Simulation summary

MACE-MPA-0 (machine-learned potential) predicts that SrCa3Hg2Ge2 (P-4m2) has a formation energy from the elements of -0.58 eV atom⁻¹.
r²SCANh predicts that Ge5 Si3 Sn2 (R3m) has a computed E_g^dir of 0.497 eV.
PET-OMat-S+D3(BJ) (machine-learned potential) gives Ba1 Se3 (P4/mbm) a softest optical mode frequency at q = 0 (negative if unstable) of -89.74 cm⁻¹.
LDA predicts that zinc-blende CdS (F-43m) (-1% uniaxial strain along [001]) has a V/N of 24.4 Å³/atom. Experiment gives unstrained CdS (F-43m) a volume of 24.81 Å³/atom (diffraction).
MACE-MPA-0 (machine-learned potential) predicts that S2 Sc3 Se2 (C2/m) (remark: without LO-TO splitting) has a maximum zone-center phonon frequency (no LO-TO splitting) of 283 cm⁻¹.
LDA gives Al1 Bi3 Ga3 P1 (Amm2) a softest optical mode frequency at q = 0 (negative if unstable) of 28.76 cm⁻¹.
r²SCAN-L gives K2 Pd1 S2 (Cmc2₁) an electron effective mass m* of 0.87 m_0.
optB88-vdW predicts that fluorite-type PtSn₂ ((111) biaxial strain, ε_∥ = +2%, ε_⊥ = 0) has a softest optical mode frequency at q = 0 (negative if unstable) of 98.65 cm⁻¹.
r2SCAN gives As3 Hf2 Mg2 P1 (Pm) a near-Fermi-level density of states (DOS, window half-width ≈ 0.4 eV) of 0.145 states/eV per atom, a highest zone-center phonon frequency of the computed cell of 279.2 cm⁻¹ and a mixing enthalpy with respect to R-3m MgHfAs₂ and R-3m MgHfP₂ of 3.467 meV atom⁻¹.
SCAN predicts that Ba3 Nb1 S9 Sr1 Ta1 (P3m1) has a harmonic mean of the directional hole effective masses of 0.798 m_0.
MS1 gives PdPtGe (P63mc) a computed E_g of 0.00 eV.
HISS gives Sr2Cd4AlInSi2 (C2) (at 1 GPa) a V/N of 23.4 Å³/atom.
r2SCAN gives SrSnO2 (Pmmn) (remark: doubtful) an electron effective mass m* of 0.68 m_0.
PET-OMAD-S (machine-learned potential) predicts that LaYZn2In2 (P-3m1) has a formation energy from the elements of -0.48 eV atom⁻¹.
r2SCAN gives Ge1 Si4 Sn3 (R3m) ((0001) biaxial strain, ε_∥ = +2%, ε_⊥ = 0) (remark: doubtful) a strain energy E_s of 8.680 meV atom⁻¹.
LAK predicts that CaHfSb2 (R3m) (on the lattice of CaTiSb2) has a near-Fermi-level density of states (DOS, window half-width ≈ 0.2 eV) of 0.229 states/eV per atom and an average Fermi velocity of 6.332 10⁵ m/s.
PBEsol gives Al1 Zn3 (C2/m) (+1% (010) biaxial strain) (remark: doubtful: the k-mesh, or the interpolation on it, may be too coarse) a V/N of 14.9 Å³/atom.
r2SCAN predicts that ThSi2-type YSi₂ (I4₁/amd) (under uniaxial strain of -3% in the [100] direction) (remark: doubtful) has a strain energy E_s of 2.621 meV atom⁻¹.
SevenNet-l3i5 (machine-learned potential) predicts that Ge1 O6 Sc2 Zn1 (R3) has an elastic modulus C44 of 56.92 GPa, a ν (Hill average) of 0.259, an aggregate compressional wave velocity V_P of 6.604 km s⁻¹, a polycrystalline shear wave velocity of 3.765 km s⁻¹ and a Debye temperature Θ_D from the average sound velocity of 550.3 K.
LDA+SOC predicts that Fe1 Pd1 Pt2 (P4/mmm) (+1.5% strain along the [110] axis, no transverse cell relaxation) has a net magnetic moment μ of 1.02 Bohr magnetons per atom.
PBEsol predicts that Cu2 S2 Si1 Te1 (Cc) has a V/N of 19.5 Å³/atom.
SOGGA gives Au1 Pd1 Rh1 Zr1 (Pmmm) (under uniaxial strain of -0.8% in the [010] direction) a near-Fermi-level density of states (DOS, window half-width ≈ 0.2 eV) of 0.165 states/eV per atom, an average Fermi velocity of 3.969 10⁵ m/s, a strain energy E_s of 0.634 meV atom⁻¹ and a σ (uniaxial, tension positive) of -1.583 GPa.
HSE06 predicts that Ru4PtNi (Cmmm) has a computed E_g of 0.00 eV.
r²SCAN+D3(BJ) gives Br6 Cu2 Mo1 (R-3) (+1.2% (0001) biaxial strain) a lattice strain perpendicular to the (0001) planes of -0.547 %.